hexagonal Ti3Rh3Ni2B [P-62m] by WC → calculated energy gap 0.00 eV
CrS [P63/mmc], on the lattice of CrSe by DFT-HSE06 → calculated energy gap 0.00 eV
rhombohedral Be3CdSeTe3 [R3m], same cell size and shape as Be3ZnSeTe3 by r²SCAN+rVV10 → calculated energy gap 1.19 eV
Y2LuAlO6 [R-3] by optB86b-vdW → calculated energy gap 4.15 eV
hexagonal Hf4AsGaN2 [P-6m2], same cell size and shape as Hf4AuGaN2 by DFT (LDA) → calculated energy gap 0.00 eV
In3AlO6 [P-6m2], +0.8% uniaxial strain along [11-20] by evGW0@r²SCAN → calculated energy gap 2.90 eV
trigonal MgSb2O6 [P-31m] by DFT-r2SCAN → calculated energy gap 3.10 eV; vs lab value: MgSb2O6 (P42/mnm): optical gap 4.3 eV (powder, optical)
orthorhombic GaAl7N8 [Cmmm], -1% (001) biaxial strain by DFT-r2SCAN → calculated energy gap 4.29 eV
orthorhombic Ge2N2O [Cmc21] by DD-r²SCANH → calculated energy gap 5.40 eV
cubic Ga4Sb3P [P-43m], uniaxial strain ε = -4.5% along [111] by LAK → calculated energy gap 0.00 eV
monoclinic Ag2Ga2SeTe3 [C2] by DFT-HSE06 → calculated energy gap 1.21 eV
triclinic SO2 [P1], at a pressure of 0.5 GPa by r²SCAN+D3(BJ) → calculated energy gap 2.86 eV